Calculations on tetragonal Hf₂Y₂O₅Se₂ in No. 139 with r2SCAN meta-GGA yield a density of 6.77 g/cm³, an E_compound − E_competing phases of 35 meV atom⁻¹ and an atomization energy per atom of 6.97 eV per atom.

Calculations on WC-type zirconium monosulfide in No. 187 with r2SCAN meta-GGA yield a density of 5.72 g/cm³, an atomization energy per atom of 6.18 eV per atom and a Fermi-level density of states of 0.07 per eV per atom.

With r2SCAN+rVV10, we obtain for the (001) surface of ZrNF in P4/nmm an ionization energy (IE) calculated with a semilocal XC functional of 8.07 eV and an electron affinity χ from a semilocal functional of 6.02 eV.

Calculations on the Cu Σ5(210) GB with both O and Ti with DFT (PBE) yield a work of separation per unit area of 1.69 J/m², a mean solute segregation energy of -1.93 eV per solute, a segregation energy of the most weakly bound segregant of -2.62 eV and an excess volume per GB area ΔV/A of 1.07 Å.

With optB86b-vdW, we obtain for tetragonal indium antimonate in No. 109 a mean atomic volume of 12.5 A^3/atom.

With r2SCAN meta-GGA, we obtain for KHg2-type Al₂Sr a K_0 of 47 GPa, a shear modulus of 37 GPa and a Young's modulus of 88 GPa.

With VASP (PBEsol), we obtain for 900 °C-grown Ge with 10^20.55/cm³ B doping (remark: in holes, at the solubility limit) a log10 of the doping limit in cm⁻³ of 19.72.

Calculations on the (21̄1̄6) surface plane of rhombohedral TaTi₂CuS₆ in No. 148 with r2SCAN+rVV10 yield a surface formation energy of 0.54 J/m².

Calculations on Cs2SnO3 in Cmcm with r2SCAN meta-GGA yield a magnetic moment per atom of 0.00 μB per atom.

With r2SCAN meta-GGA, we obtain for orthorhombic strontium zinc oxide in No. 62 a density of 5.59 g/cm³, an E_compound − E_competing phases of -16 meV atom⁻¹ and an atomization energy per atom of 4.56 eV per atom.

Calculations on the Al Σ5(310) GB with both N and Ni with our DFT code (PBE) yield a grain boundary energy of -0.067 J/m², a work of separation per unit area of 1.90 J/m² and a mean solute segregation energy of -0.446 eV per solute.

With r2SCAN+rVV10, we obtain for cubic Pd₃KH in No. 221 a mean atomic volume of 14.5 A^3/atom.

With r2SCAN meta-GGA, we obtain for tetragonal Pd₆P in No. 123 a formation energy per atom of -0.31 eV per atom.

Calculations on NpP in Fm-3m with r2SCAN meta-GGA yield a formation energy per atom of -1.49 eV per atom.

With r2SCAN meta-GGA, we obtain for rhombohedral Mg₂CuO₂F in No. 166 a mean atomic volume of 13.1 A^3/atom.

Calculations on tetragonal sodium tetrathiovanadate in No. 114 with r2SCAN meta-GGA yield a density of 2.35 g/cm³, an E_compound − E_competing phases of 22 meV atom⁻¹ and an atomization energy per atom of 3.69 eV per atom.

Calculations on HfO2: polar orthorhombic HfO2 with 1 La, 1 O, 1 Y and 2 H added, and 2 Hf removed, in charge state −2, structure 9e12b0 with r2SCAN meta-GGA yield an energy change from the start of -2.19 eV.

With r2SCAN hyperfine tensors in a cluster-correlation expansion, we obtain for NV⁻ in 3C-SiC with side Ge at (−2, −2, 0)% strain, 2.4% ¹³C and 2% ²⁹Si a free-induction decay time T_2* of 0.730 µs and a spin-echo coherence time of 1.41 ms.

Calculations on orthorhombic MgAc₂O₄ in No. 64 with r2SCAN meta-GGA yield a mean atomic volume of 14.7 A^3/atom.

With r2SCAN meta-GGA, we obtain for rhombohedral Sn₂MgCaO₆ in No. 146 an ε_∞ (r2SCAN) of 3.83.

Calculations on rhombohedral nitrosyl fluoride in No. 166 with r2SCAN+D4 yield a mean atomic volume of 15.0 A^3/atom.

With a hybrid's calculation of manganese's light (HSE06 ΔSCF on r2SCAN+U's structure, scaled to measurement), we obtain for MgCd3Cl8 in R-3m an emission energy E_em of Mn²⁺ of 1.89 eV.

With r2SCAN+rVV10, we obtain for trigonal Hf₂KN₃ in No. 164 a mean atomic volume of 13.7 A^3/atom.

Calculations on cubic calcium thiosilicate in No. 227 with r2SCAN meta-GGA yield a magnetic moment per atom of 0.00 μB per atom.